DFT results

Q: What does GGA-PBEsol give for ZrNb2N3 (#139)?
A: The energy of formation is -1.46 eV/atom.

Task: estimate the r²SCAN result for Cs3LuV2O8 (#164).
Answer: largest spin moment on one atom 0.000 μB

Task: estimate the DFT-LDA result for cubic perovskite BaTiO3.
Answer: computed band gap 1.79 eV
In experiments on it, the band gap is 3.41 eV (thermal gap from high-temperature equilibrium conductivity (above 600 C), conductivity minimum vs PO2).

Task: estimate the GGA-PBE result for LiNbO3 (#99).
Answer: static permittivity 38.0
In experiments on LiNbO3 (R3c), the static permittivity is 28 (single crystal, along polar axis).

Q: What does optB88-vdW give for NiCuSe2S2 (#10) (+1% uniaxial strain along [001])?
A: The density of states within about 0.2 eV of the Fermi level is 0.543 states/eV per atom.

Task: estimate the GGA-PBE result for a 2D sheet of MoReS4 (+1.2% biaxial strain in its plane).
Answer: mean distance to the nearest neighbour 2.397 Å, height between the outermost atoms 3.216 Å, shortest distance from Mo to its first shell of neighbours 2.407 Å and longest distance from Mo to its first shell of neighbours 2.472 Å

Q: What does r²SCAN give for SnSiO4 (#65) (remark: doubtful: it includes the strain energy of another functional's geometry)?
A: The energy of formation is -2.21 eV/atom.

Q: What does GGA-PBEsol give for HfSnS4 (#65) (-1.5% biaxial strain in the (001) plane)?
A: The density of states within about 0.2 eV of the Fermi level is 0.086 states/eV per atom, the energy relative to the unstrained cell is 4.278 meV/atom and the mean in-plane stress, positive in tension is -1.960 GPa.

Task: estimate the PET-OMat-S (machine-learned potential) result for MoFeGe (#189) (remark: not the ground state).
Answer: bulk modulus 163 GPa

Task: estimate the GW (G0W0@PBE) result for ScAsSe2Te (#160) (on the lattice of ScSbSe2Te) (remark: doubtful: the step to a band edge, which was taken from another method's bands, may not hold here).
Answer: computed smallest direct gap 0.522 eV

Q: What does GGA-PBE give for Mg2PCl (#156) (remark: doubtful)?
A: The hole mass (harmonic mean over directions) is 0.405 m_e.

Q: What does GGA-PBEsol give for MgAl3B8 (Pmmm) (+2.4% biaxial strain in the (001) plane) (remark: without LO-TO splitting)?
A: The top optical phonon is 950 cm-1.

Q: What does GGA-PBE give for InSc2AlN4 (P2/m)?
A: The energy of formation is -1.06 eV/atom.

Task: estimate the GGA-PBE result for RuNiGe2 (#11) (+2.4% biaxial strain in the (001) plane).
Answer: density of states within about 0.2 eV of the Fermi level 0.415 states/eV per atom

Task: estimate the GGA-PBE result for AlGaF6 (#148) (+2.25% biaxial strain in the (0001) plane, other dimensions held).
Answer: energy relative to the unstrained cell 1.000 meV/atom and mean in-plane stress, positive in tension 1.396 GPa

Task: estimate the GGA-PBE result for BaSrZr2O6 (#121).
Answer: computed band gap 3.50 eV

Q: What does PET-MAD-S 1.6 (machine-learned potential) give for Ta3WC4 (#10)?
A: The volume is 10.9 Å³/atom.

Task: estimate the DFT-LDA result for Ag2In2Si (#8).
Answer: energy of formation 0.18 eV/atom

Q: What does GGA-PBEsol give for TlGeN2 (#194) (at 1.5 GPa)?
A: The density of states within about 0.2 eV of the Fermi level is 0.337 states/eV per atom.

Q: What does GGA-PBE give for CoNi2Zr4P8 (#115)?
A: The lattice constant a is 3.595 Å and the lattice constant c is 17.64 Å.

Q: What does PBE+U give for SrNi2Si2O8 (P-3m1)?
A: The net moment is 0.00 μB/atom.

Task: estimate the revPBE result for AlB2-type NbB2 (#191).
Answer: density of states within about 0.2 eV of the Fermi level 0.360 states/eV per atom and mean Fermi velocity 7.932 10⁵ m/s

Q: What does EAM (force field) give for Fe2CoNi (#156)?
A: The lowest optical phonon at the zone centre (negative if imaginary) is 76.44 cm⁻¹.

Q: What does r²SCAN give for IrPtSi4 (#123)?
A: The density of states within about 0.2 eV of the Fermi level is 0.194 states/eV per atom.

Q: What does GGA-PBEsol give for LuYN2 (#123)?
A: The density is 8.882 g/cm³, the mean distance to the nearest neighbour is 2.389 Å, the lattice constant a is 3.379 Å, the lattice constant c is 4.779 Å and the mean distance from the Lu site to its 6 nearest neighbours is 2.389 Å.

Q: What does GGA-PBEsol give for HfCo2NiSi4 (#6)?
A: The computed band gap is 0.00 eV.

Task: estimate the GGA-PBE result for Sn3PO4F3 (R3).
Answer: computed smallest direct gap 3.997 eV
Measurements on it find a band gap of 4.31 eV (powder, 295 K, diffuse reflectance).

Task: estimate the GGA-PBEsol result for Fe2Mn (#139) (-4.5% uniaxial strain along [110]) (remark: doubtful).
Answer: net moment 0.71 μB/atom

Q: What does r²SCAN+rVV10 give for PdSe2 (#205)?
A: The bulk modulus is 98 GPa.

Task: estimate the DFT-LDA result for WS2 (#194) (on the lattice of WSe2) (remark: without LO-TO splitting).
Answer: top optical phonon 414 cm-1
Experimentally, unstrained WS2 (P63/mmc) has a highest zone-centre phonon of 438.3 cm⁻¹ (powder, 300 K, infrared reflectance).

Q: What does DFT-LDA give for delafossite CuInO2 (#166)?
A: The computed smallest direct gap is 0.772 eV.

Task: estimate the r²SCAN result for Al3InN4 (#139) (+1.2% uniaxial strain along [001]).
Answer: energy relative to the unstrained cell 1.308 meV/atom and uniaxial stress, positive in tension 3.727 GPa